Calculated properties

Task: estimate the PET-MAD-S 1.6 (machine-learned potential) result for PbPd6Bi intermetallic (space group #123).
Answer: volume 17.2 A^3/atom

Q: What does rVV10 give for CTe2 (space group #136)?
A: The volume is 35.1 A^3/atom.

Task: estimate the HSEsol+SOC result for ZrTlAl2 intermetallic (space group #123).
Answer: volume 18.7 A^3/atom

Q: What does PET-OMAD-S (machine-learned potential) give for In4Al3As4P3 (space group #160)?
A: The volume is 24.7 A^3/atom.

Q: What does rev-vdW-DF2 give for vanadium tungsten selenide (VW3Se8) (space group #25) (-0.5% isotropic strain within the (010) plane)?
A: The volume is 20.2 A^3/atom.

Q: What does r²SCAN give for yttrium scandium aluminum nitride (Y3Sc3Al2N8) (space group #160) (uniaxial strain ε = +1.5% along [1-100])?
A: The volume is 11.9 A^3/atom.

Q: What does HSE give for scheelite-type CaWO4?
A: The volume is 13.2 A^3/atom.
In the lab, it shows a volume of 13.04 Å³/atom (298 K, diffraction).

Q: What does SevenNet-l3i5 (machine-learned potential) give for bismuth niobium oxide (BiNbO4) (space group #15) (-1.5% isotropic strain within the (010) plane)?
A: The volume is 13.5 A^3/atom.
As measured, unstrained BiNbO4 (P-1) has a volume of 13.55 Å³/atom (diffraction).